With r²SCAN+SOC, we obtain for NbTa$_3$Zr$_2$N$_2$ (P4mm, no. 99) (biaxially strained by -1.6% in the (001) plane) a mean atomic volume of 15.1 Å³/atom.

Calculations on cubic CdKF$_3$ (Pm$\bar{3}$m, no. 221) with SevenNet-l3i5 (machine-learned potential) yield a mean atomic volume of 17.9 Å³/atom. Experiment gives CdKF3 (Pnma) a volume of 16.13 Å³/atom (diffraction).

Calculations on RhLuNaSb (P$\bar{4}$2m, no. 111) with PET-MAD-S 1.6 (machine-learned potential) yield a mean atomic volume of 20.5 Å³/atom.

Calculations on stannite HgCu$_2$GeS$_4$ (biaxially strained by -2% in the (100) plane) with HSE12+SOC yield a mean atomic volume of 19.7 Å³/atom. In experiments on unstrained HgCu2GeS4 (I-42m), the volume is 19.84 Å³/atom (diffraction).

Calculations on MnCdNa$_2$Cl$_6$ (R3, no. 146) with PET-OMat-S (machine-learned potential) yield a mean atomic volume of 24.4 Å³/atom.

With HSE06+D3, we obtain for C$_{14}$H$_{18}$Au$_2$Cl$_4$N$_2$ (C2/m, no. 12) (biaxially strained by +1.5% in the (001) plane) a mean atomic volume of 11.7 Å³/atom. Measurements on unstrained C14H18Au2Cl4N2 (C2/m) find a volume of 11.88 Å³/atom (298 K, diffraction).

With DFT-PBEsol, we obtain for Zn$_6$RuFe (Cmcm, no. 63) a mean atomic volume of 13.0 Å³/atom.

With DFT-PBEsol, we obtain for Y3PdAg2 (P4/mmm) a mean atomic volume of 22.2 Å³/atom.

With DFT-PBEsol, we obtain for Mo$_2$As$_3$ (C2/m, no. 12) (-2% uniaxial strain parallel to [001]) a mean atomic volume of 16.7 Å³/atom.

Calculations on Sn$_4$CuAuNi$_2$ (P$\bar{3}$1m, no. 162) with r²SCAN+rVV10 yield a mean atomic volume of 18.4 Å³/atom.

Calculations on BiSnCaBaO$_6$ (F$\bar{4}$3m, no. 216) (pressure: 6 GPa) with TPSS yield a mean atomic volume of 14.6 Å³/atom.

With DFT-PBEsol, we obtain for Sn$_2$Nb (Fddd, no. 70) (pressure: 4 GPa) a mean atomic volume of 21.2 Å³/atom. Experimentally, Sn2Nb (Fddd) at ambient pressure has a volume of 22.12 Å³/atom (diffraction).

Calculations on AuNi$_9$Sb$_2$ (P4/mmm, no. 123) with SevenNet-l3i5 (machine-learned potential) yield a mean atomic volume of 12.8 Å³/atom.

With PET-MAD-S 1.6 (machine-learned potential), we obtain for BiSn$_3$Cu$_4$Ba$_2$ (P$\bar{4}$m2, no. 115) (biaxially strained by -2% in the (100) plane) a mean atomic volume of 23.6 Å³/atom.

With r²SCAN+D3(BJ), we obtain for Si$_6$H$_{22}$N$_2$O$_6$P$_2$ (P2$_1$/c, no. 14) a mean atomic volume of 11.9 Å³/atom.

Calculations on Fe$_{10}$Si (C2/m, no. 12) (moments aligned ferromagnetically) with DFT (r2SCAN) (remark: doubtful) yield a mean atomic volume of 11.5 Å³/atom.

With LDA+U, we obtain for UCs$_2$O$_2$Cl$_4$ (C2/m, no. 12) (biaxially strained by +1.5% in the (001) plane) a mean atomic volume of 26.8 Å³/atom. As measured, unstrained UCs2O2Cl4 (C2/m) has a volume of 28.39 Å³/atom (20 K, diffraction).

Calculations on GeCl$_3$ (R$\bar{3}$, no. 148) with rev-vdW-DF2 yield a mean atomic volume of 29.9 Å³/atom.

With PET-OMat-S (machine-learned potential), we obtain for LaRuPbSi (P21/m) (-1% uniaxial strain along [010]) a mean atomic volume of 22.6 Å³/atom.

With DFT-PBEsol, we obtain for AuCuRb$_2$Cl$_2$Br$_4$ (I4/mmm, no. 139) (pressure: 1.5 GPa) a mean atomic volume of 27.2 Å³/atom.

Calculations on PbSn$_3$MgSe$_5$ (Cm, no. 8) with PET-MAD-S 1.6 (machine-learned potential) yield a mean atomic volume of 26.8 Å³/atom.

With hybrid DFT (HSE06), we obtain for Au$_6$TaMg (P4/mmm, no. 123) (biaxially strained by -2.4% in the (100) plane) a mean atomic volume of 17.5 Å³/atom.

Calculations on β-BeO (biaxially strained by +2% in the (100) plane) with Tersoff (force field) yield a mean atomic volume of 8.2 Å³/atom. Experimentally, unstrained BeO (P42/mnm) has a volume of 6.97 Å³/atom (diffraction).

With SevenNet-0 (machine-learned potential), we obtain for AlCo$_3$Ni$_3$Ru (R3m, no. 160) a mean atomic volume of 11.4 Å³/atom.

Calculations on AlTlSrSe$_4$ (P4/nbm, no. 125) with SG4 yield a mean atomic volume of 28.4 Å³/atom.

With DFT (r2SCAN), we obtain for Mg3HfRh8 (P3m1) a mean atomic volume of 15.8 Å³/atom.

With SOGGA, we obtain for Zn$_2$AuAgY$_4$ (Pmm2, no. 25) a mean atomic volume of 22.0 Å³/atom.

Calculations on Ga$_2$Sb$_2$NP$_3$ (P3m1, no. 156) with PET-OMat-S (machine-learned potential) yield a mean atomic volume of 23.0 Å³/atom.

Calculations on MoW$_2$Te$_6$ (C2/m, no. 12) with r²SCAN+rVV10 yield a mean atomic volume of 26.1 Å³/atom.

With rVV10, we obtain for C$_{38}$H$_{40}$Cl$_6$N$_6$O$_2$S$_2$ (P$\bar{1}$, no. 2) (pressure: 2 GPa) a mean atomic volume of 9.5 Å³/atom. In experiments on C38H40Cl6N6O2S2 (P-1) at ambient pressure, the volume is 11.05 Å³/atom (173 K, diffraction).

With r²SCAN+D3(BJ), we obtain for TiS2 (P42/nmc) a mean atomic volume of 24.1 Å³/atom. Experiment gives TiS2 (C2/m) a volume of 39.12 Å³/atom (diffraction).

With rev-vdW-DF2, we obtain for Sb3Se4 (R-3m) (-3.6% uniaxial strain along [11-20]) a mean atomic volume of 27.1 Å³/atom.